First-principles data

## orthorhombic NbMo(100) surface (space group #65), 9.7 Å film
DFT-PBEsol results
density of states within about 0.2 eV of the Fermi level: 1.316 states/eV per atom

## monoclinic WTiNbVO<sub>8</sub> (space group #6)
DFT-PBEsol results
mean distance from V to its 6 nearest neighbours: 1.962 Å
mean distance from Nb to its 6 nearest neighbours: 2.033 Å

## 1T-GeI<sub>2</sub>, 2D sheet, 4 layers
rSCAN results
calculated smallest direct gap: 2.315 eV
observed: bulk GeI2 (P-3m1): band gap = 2.59 eV (optical measurement)

## Sc2GeHfO7 (space group Cm), (010) surface, 4.4 Å film
r²SCAN+rVV10 results
electron affinity: 2.2 eV

## monoclinic Ta<sub>4</sub>CN (space group #11)
DFT-r2SCAN results
mean distance from Ta to its 3 nearest neighbours: 2.179 Å

## Sr2TiSnO6 (space group P4/mbm), (100) surface, 8.5 Å film
DFT-r2SCAN results
ionization potential: 6.4 eV

## AlGa3AsP3 (space group R3m), neutral Ga vacancy, 32-atom cell
DFT-r2SCAN results
remark: doubtful: the moment doesn't fit the electron count, so bands are partly filled on this k-mesh
net spin moment of the cell: 1.889 μB
largest spin moment on one atom: 0.161 μB

## hcp Pt (space group P63/mmc), Pd substituting for Pt, 1 in 36
DFT-r2SCAN results
substitution energy: -0.1 eV

## monoclinic In<sub>3</sub>Ga<sub>2</sub>P<sub>3</sub>As<sub>2</sub> (space group #8), neutral P-on-As antisite defect (PAs) (site 1 of 2), 30-atom cell, from the pure elements
PET-OMAD-S+D3(BJ) (machine-learned potential) results
formation energy: -0.1 eV

## monoclinic SnPt<sub>2</sub>S<sub>2</sub>Se<sub>4</sub> (space group #5), 2D sheet, 2 layers
HSE06@PBE results
calculated band gap: 1.9 eV

## SnO2 (space group P42/nmc), (100) surface, 10.8 Å film
DFT-HSE06 results
calculated band gap: 1.6 eV
observed: bulk SnO2 (phase not stated): band gap = 3.5 eV (before swift heavy ion irradiation)

## trigonal LiAlS<sub>2</sub> (space group #156), Pb-for-Al substitution (PbAl), 1 in 9
PBE+D3(BJ) results
remark: doubtful: it includes the strain energy of another functional's geometry
substitution energy: 2.2 eV